Simulation summary

Compound	Symmetry	Case	measured	Theory	Remark	Result
trigonal Eu3Zn6As5P	P31m	-	-	DFT-PBEsol	-	volume 20.4 Å³ per atom
BiSbS3	R3m	sheet, 2 layers	-	HSE06@PBE	doubtful	electron affinity 5.12 eV
ordered Sn0.5Ge0.5C	-	neutral vacant C site (Va_C) (next to 2 Ge and 1 Sn) in a sheet, 32-atom cell	-	HSE06@PBE	-	ionization potential 4.65 eV
rhombohedral Mg2Cu3Zn	R-3m	neutral vacant Cu site (Va_Cu), 24-atom cell, from the pure elements	-	SevenNet-l3i5 (machine-learned potential)	-	defect formation energy 0.95 eV
orthorhombic MoB4 (molybdenum tetraboride)	Immm	-	-	DFT-PBEsol	-	density of states within about 0.4 eV of the Fermi level 0.098 states/eV per atom
WMoSe4	C2/m	-	-	vdW-DF-C09	doubtful	mean electron mass 0.61 electron masses
rhombohedral ordered In0.8Al0.2As	R3m	-	-	DFT-PBE	-	volume 28.4 Å³ per atom
orthorhombic In2AlGaP3As	Amm2	neutral antisite Al on the In sublattice (Al_In), 32-atom cell, from the pure elements	-	DFT (LDA)	doubtful: it includes the strain energy of another functional's geometry	defect formation energy -0.56 eV
MgTiAgTl	-	(110)-oriented film, about 10 Å thick, with Pb for the outermost Tl	-	optB88-vdW	-	spin polarisation near the Fermi level 0.48 %; largest spin moment on one atom 0.551 μB
orthorhombic Fe3Co2Ir2In	Pmmm	-	-	DFT-r2SCAN	-	net moment 1.78 μB per atom
trigonal EuZn2P2	P-3m1	-	a = 4.086, c = 7.006 Å (single crystal, 293 K, single-crystal XRD)	DFT-PBEsol	-	lattice constant a 4.019 Å; lattice constant c 6.721 Å; density 6.087 g/cm³; mean distance to the nearest neighbour 2.516 Å; shortest distance between two atoms 2.414 Å
orthorhombic ordered W0.75Mo0.25S2	Imm2	-	-	DFT-r2SCAN	-	hole mass (harmonic mean over directions) 0.629 m_e
rhombohedral GaAlPAs	R3m	-	-	revTPSS	-	calculated widest gap near the Fermi level 1.397 eV; calculated gap between filled and empty levels 1.397 eV
Ga3Te2Se	-	Sb on the Te site (Sb_Te) (site 4 of 4) in a sheet, 8.33% Sb	-	DFT-PBEsol	-	work function 5.05 eV
trigonal Mo2Ta2CN3	P3m1	neutral vacant N site (Va_N) (site 2 of 3), 32-atom cell	-	DFT-PBE	-	density of states within about 0.4 eV of the Fermi level 0.393 states/eV per atom
orthorhombic TaNb2Sb	Ama2	-	-	MACE-MPA-0 (machine-learned potential)	-	bulk modulus 214 GPa
hcp manganese	P63/mmc	(0001) face, 8.0 Å film	-	DFT-PBEsol	doubtful	surface energy 2.94 J/m²
TiTaNb2C2	P3m1	Hf substituting for Ta, 1 in 4	-	DFT-PBEsol	-	lattice constant a 3.091 Å; lattice constant c 9.850 Å; mean distance from the doped site to its 3 nearest neighbours 2.240 Å; change in volume per atom 0.897 %
CoIr2Si6	P-3m1	Ga substituting for Si (next to 4 Ir and 6 Si), 1 in 24	-	DFT-PBE	-	substitution energy 0.34 eV
monoclinic ordered Ge0.8Si0.2	C2/m	Bi on the Ge site (Bi_Ge) (site 2 of 4), 1 in 24	-	DFT-PBE	doubtful	substitution energy 1.15 eV
β-FeB	Pnma	-	ordered moment = 1.1 μB (for Fe, 4 K, magnetisation)	DFT-PBE	-	density of states within about 0.2 eV of the Fermi level 0.784 states/eV per atom; spin polarisation near the Fermi level -75.08 %; largest spin moment on one atom 1.197 μB
AuBr	P42/ncm	sheet, 2 layers	-	vdW-DF-cx	doubtful	hole mass (harmonic mean over directions) 0.410 m_e
CsI (cesium iodide)	-	(001)-oriented film, about 12 Å thick, with K for the outermost Cs	-	HSE06@PBE	-	electron affinity 1.92 eV
InGa2As2Sb	Imm2	Si substituting for Ga, under -1% of biaxial strain in the (001) plane (on the ordered crystal's own axes), 25% Si	-	DFT-PBEsol	-	lattice constant a 4.149 Å; lattice constant b 12.54 Å; lattice constant c 5.986 Å; mean distance from the doped site to its 4 nearest neighbours 2.457 Å; change in volume per atom -0.240 %